Computed values

1. FeAg3C6N6 (space group P-31m), boron at the carbon position (B(C)), 1 of 12 replaced: vdW-DF2 DOS within ~0.4 eV of E_F 0.272 states/eV per atom, spin polarization near the Fermi level -31.90 %, total magnetic moment per cell 0.996 μB, maximum spin magnetic moment on a single atom 0.653 μB
2. Mg5Pt6Al (space group Immm), (001) surface, 18.7 Å film: DFT-PBEsol DOS within ~0.2 eV of E_F 0.325 states/eV per atom
3. CdZn2S3 (space group Cc): PET-OMat-S (machine-learned potential) enthalpy of formation -0.75 eV atom⁻¹
4. Nb2Mo2O11 (space group R-3m), sheet, 2 ML: HSE06+D3 (remark: doubtful) hole effective mass (harmonic mean over directions) 1.422 m0
5. MgCd2 (space group Fmmm): DFT-r2SCAN mean atomic volume 21.1 Å³/atom
6. 2H delafossite copper aluminum dioxide (10-10) surface, thickness t = 7.4 Å: PBEsol+U ionization energy 5.13 eV
7. HfTi3O8 (space group Immm): PBE0 mean atomic volume 10.9 Å³/atom
8. Ti2Ru (space group I4/mmm): PET-OMat-S (machine-learned potential) mean atomic volume 15.3 Å³/atom
9. TaMo10 (100) surface (space group C2/m), thickness t = 11.2 Å: DFT-r2SCAN theoretical VBM–CBM gap 0.00 eV
10. Cd3Zn4Te7 (space group P1), arsenic at the tellurium position (As(Te)) (site 3 of 7), 1 of 14 replaced: AK13 theoretical largest energy gap near the Fermi level 1.898 eV, theoretical highest occupied to lowest unoccupied eigenvalue gap 0.000 eV
11. MnAu2Ag6 (space group C2/m): DFT-HSE06 net magnetization 0.51 μB/atom
12. Pd6AuZn2 (010) surface (space group Fmmm), thickness t = 10.9 Å: DFT-HSE06 theoretical VBM–CBM gap 0.00 eV
13. W3RhB3 (space group Cmcm), neutral W vacancy (15-fold site), 42-atom cell: DFT-r2SCAN DOS within ~0.4 eV of E_F 0.401 states/eV per atom
14. Cd2BiSbAs2O10 (space group P1): DFT-HSE06 theoretical VBM–CBM gap 3.86 eV
15. La4YSe5 (110) surface (space group I4/mmm), thickness t = 8.9 Å: DFT-r2SCAN γ_surf 0.52 J/m2
16. MnCr2Se4 (space group P-1): DFT-HSE06 theoretical largest energy gap near the Fermi level 1.197 eV, theoretical highest occupied to lowest unoccupied eigenvalue gap 1.197 eV, maximum spin magnetic moment on a single atom 4.388 μB
17. LaSc2Ga2 (space group I4/mmm), neutral scandium monovacancy (V(Sc)), 25 atoms/cell: DFT-HSE06 DOS within ~0.4 eV of E_F 0.704 states/eV per atom
18. Ge15C (space group P1), neutral germanium monovacancy (V(Ge)) (site 2 of 15), 32 atoms/cell: HISS DOS within ~0.4 eV of E_F 0.136 states/eV per atom
19. Mn2ZnC (space group R-3m): DFT-HSE06 DOS within ~0.2 eV of E_F 0.259 states/eV per atom, spin polarization near the Fermi level -12.42 %, maximum spin magnetic moment on a single atom 2.815 μB
20. ε-titanium(II) oxide, iron at the titanium position (Fe(Ti)) (6-fold site), 1 of 18 replaced: SOGGA11 (remark: doubtful: it includes the strain energy of another functional's geometry) energy of substitution 3.38 eV
21. MnSbS2Br (space group C2/m): DFT-PBEsol maximum spin magnetic moment on a single atom 4.313 μB
22. Fr3TeSe (space group P-6): DFT-PBEsol cell parameter a 9.718 Å, unit-cell edge length c 5.876 Å
23. orpiment (arsenious sulfide), bromine at the sulfur position (Br(S)) (site 1 of 3), 1 of 24 replaced: rVV10 energy of substitution 0.44 eV
24. Cs4CuNi3As4 (space group P1): DFT-r2SCAN avg. distance from Ni to its 5 NNs 2.365 Å
25. Sc4ZrRu5 (110) surface (space group P4/mmm), thickness t = 9.0 Å: r2SCAN+SOC WF 4.06 eV
26. SrAu3Ag2 (space group P6/mmm), copper at the gold position (Cu(Au)), 1 of 18 replaced: rev-vdW-DF2 DOS within ~0.4 eV of E_F 0.384 states/eV per atom
27. InAl4P2As3 (space group Imm2): DFT-PBEsol mean atomic volume 22.8 Å³/atom
28. ScPt2Zn (space group P4/mmm): DFT (LDA) DOS within ~0.4 eV of E_F 0.277 states/eV per atom
29. Y8Ag2Ga (space group C2/m), (110) surface, 9.8 Å film: SCAN+rVV10 (remark: doubtful: it includes the strain energy of another functional's geometry) γ_surf 1.34 J/m2
30. YCu3Se3 (space group R-3), nickel at the copper position (Ni(Cu)), 1 of 12 replaced: DD-r2SCANH theoretical highest occupied to lowest unoccupied eigenvalue gap 1.614 eV, total magnetic moment per cell 1 μB, maximum spin magnetic moment on a single atom 0.943 μB
31. post-perovskite magnesium metagermanate (space group Cmcm), lead at the germanium position (Pb(Ge)), 1 of 6 replaced: DFT-r2SCAN theoretical largest energy gap near the Fermi level 2.545 eV, theoretical highest occupied to lowest unoccupied eigenvalue gap 2.545 eV; vs measured: undoped MgGeO3 (Pbca): optical gap = 5.68 eV (polycrystal, 295 K, diffuse reflectance)
32. SnZrBr6 (space group R-3), selenium at the bromine position (Se(Br)), 1 of 24 replaced: TASK total magnetic moment per cell 0.999 μB, maximum spin magnetic moment on a single atom 0.271 μB